Mo2WNbTe8 (Pm, no. 6), Sb(Te) defect (site 7 of 8), 1/32 substitution by r²SCAN+D3(BJ) => lattice constant a 6.452 Å, lattice constant b 3.506 Å, lattice constant c 13.65 Å, mean distance from the doped site to its 3 nearest neighbours 2.784 Å, change in volume per atom 0.402 %
LTO NiLa2O4, Ba(La) defect, with 25% barium by DFT (r2SCAN) => lattice constant a 5.413 Å, lattice constant b 12.85 Å, lattice constant c 5.488 Å, mean distance from the doped site to its 9 nearest neighbours 2.740 Å, change in volume per atom -0.058 %
ordered Sn0.5Ge0.5S0.5Se1.5 (P21/m, no. 11) by r²SCAN+D3(BJ) => lattice constant a 6.150 Å, lattice constant b 3.675 Å, lattice constant c 12.68 Å
Mo2Ta (I4/mmm, no. 139) by DFT (r2SCAN) => lattice constant a 3.189 Å, lattice constant c 9.626 Å
kotulskite (PdTe) by DFT (r2SCAN) => lattice constant a 4.183 Å, lattice constant c 5.739 Å [experiment: a = 4.152, c = 5.671 Å (NiAs-type hexagonal, powder X-ray diffraction)]
RhZr6Sb2 (P31m, no. 157) by DFT (r2SCAN) => lattice constant a 7.874 Å, lattice constant c 3.649 Å
Nb2CSTe (P3m1, no. 156) by r²SCAN+D3(BJ) => lattice constant a 3.332 Å, lattice constant c 9.131 Å, density 6.763 g/cm³, mean distance to the nearest neighbour 2.407 Å, mean spacing of the layers 9.131 Å
Mo3TiSi2C6 (P3m1, no. 156), N(C) defect (site 5 of 6), 1/24 substitution by DFT (r2SCAN) => lattice constant a 3.153 Å, lattice constant c 16.66 Å, mean distance from the doped site to its 4 nearest neighbours 1.994 Å, change in volume per atom -0.265 %
Nb2CSSe, 2D slab by DFT (r2SCAN) => lattice constant a 3.308 Å, height between the outermost atoms 5.762 Å
Heusler SnCo2Mn, Ag(Mn) defect, with 12.5% silver by DFT (PBEsol) => lattice constant a 5.921 Å, mean distance from the doped site to its 8 nearest neighbours 2.621 Å, change in volume per atom 1.054 %
In2CuPd5 (Pbam, no. 55), Ag(Cu) defect, 1/4 substitution by DFT (r2SCAN) => lattice constant a 5.572 Å, lattice constant b 11.05 Å, lattice constant c 4.105 Å, mean distance from the doped site to its 12 nearest neighbours 2.848 Å, change in volume per atom 1.065 %
ordered Hg0.5Zn0.5Se (I-42d, no. 122), Ga(Zn) defect, 1/8 substitution by DFT (r2SCAN) => lattice constant a 5.985 Å, lattice constant c 11.69 Å, mean distance from the doped site to its 4 nearest neighbours 2.451 Å, change in volume per atom 1.288 %
SnMo2WS8 (P3m1, no. 156) by rVV10 => lattice constant a 3.324 Å, lattice constant c 24.64 Å
CaSb (P-62m, no. 189), Si(Sb) defect (site 2 of 2), 1/18 substitution by DFT (r2SCAN) => lattice constant a 8.354 Å, lattice constant c 6.427 Å, mean distance from the doped site to its 8 nearest neighbours 3.153 Å, change in volume per atom -0.900 %
AlTi2, (010) slab, slab thickness of about 9 Å by DFT (PBEsol) => lattice constant a 5.115 Å, lattice constant b 8.395 Å, mean distance to the nearest neighbour 2.744 Å, height between the outermost atoms 6.844 Å
Al3IrMg2 (P63/mmc, no. 194) by DFT (r2SCAN) => lattice constant a 5.225 Å, lattice constant c 8.436 Å